Calculated properties

At the DFT-r2SCAN level, potassium tetratitanate (space group #12) shows a computed minimum direct band gap of 3.64 eV. In the lab, it shows a band gap of 3.54 eV (optical absorption edge).
According to DFT-HSE06, PbY2Te4 (space group #10) has a computed minimum direct band gap of 1.79 eV, a density of 5.92 g/cm³ and an energy relative to competing phases of 28 meV atom⁻¹.
According to HSE06+D3, chalcopyrite lithium gallium ditelluride has a computed minimum direct band gap of 2.83 eV, a computed band gap in the presence of spin-orbit coupling of 2.16 eV, a density of 4.94 g/cm³ and an energy relative to competing phases of -11 meV atom⁻¹. Experimentally, it has a band gap of 2.31 eV (chalcopyrite).
At the r²SCAN+U level, MnTi2O2(PO4)2 (space group P21/c) shows a computed minimum direct band gap of 2.38 eV.
At the DFT-HSE06 level, Li5BiS4 (space group #10) shows a computed minimum direct band gap of 3.08 eV, a density of 3.44 g/cm³ and an energy relative to competing phases of 28 meV atom⁻¹.
According to DFT-HSE06, PbInIO6 (space group #149) has a computed minimum direct band gap of 3.42 eV and a computed band gap in the presence of spin-orbit coupling of 2.93 eV.
According to DFT-r2SCAN, YSc2N3 (space group #71) has a computed minimum direct band gap of 0.94 eV.
At the DFT-r2SCAN level, Sr8Bi10O27 (space group #148) shows a computed minimum direct band gap of 0.10 eV.
At the r²SCANh level, ZnInAsTe (space group R3m) shows a computed minimum direct band gap of 1.08 eV, a computed band gap in the presence of spin-orbit coupling of 0.88 eV, a density of 5.59 g/cm³ and an energy relative to competing phases of 12 meV atom⁻¹.
According to DFT-HSE06, CuGeAsS (space group #160) has a computed minimum direct band gap of 0.34 eV, a density of 4.97 g/cm³ and an energy relative to competing phases of -32 meV atom⁻¹.
At the DFT-HSE06 level, tetragonal caesium azide shows a computed minimum direct band gap of 5.49 eV.
At the DFT-HSE06 level, SrLa2Te4 (space group I-42d) shows a computed minimum direct band gap of 1.90 eV.
At the DFT-r2SCAN level, InAl2P3 (space group Cmc21) shows a computed minimum direct band gap of 2.37 eV.
According to DFT-HSE06, Ag2Mg2TeO6 (space group #12) has a computed minimum direct band gap of 2.82 eV.
At the DFT-HSE06 level, DyO(NO3) (space group #39) (remark: 4f levels left out) shows a computed minimum direct band gap of 5.17 eV and a computed band gap in the presence of spin-orbit coupling of 5.00 eV.
At the DFT-HSE06 level, Ca3InN3 (space group #176) shows a computed minimum direct band gap of 1.80 eV.